1. YTaN2 (space group P63/mmc): MS-B86bl average volume per atom 12.1 Å^3/atom
2. SiC (carborundum) (space group P-6m2), -1% uniaxial strain parallel to [11-20]: rev-vdW-DF2 (remark: without LO-TO splitting) top zone-centre optical mode 1012 1/cm; vs measured: unstrained SiC (3-layer polytype, F-43m): highest zone-centre phonon 795 cm⁻¹ (Raman)
3. Co3Si (space group Fm-3m): optB88-vdW average volume per atom 10.8 Å^3/atom
4. InCuPdHf (space group F-43m), (110) biaxial strain, ε = +3%: DFT-r2SCAN (remark: without LO-TO splitting) top zone-centre optical mode 167 1/cm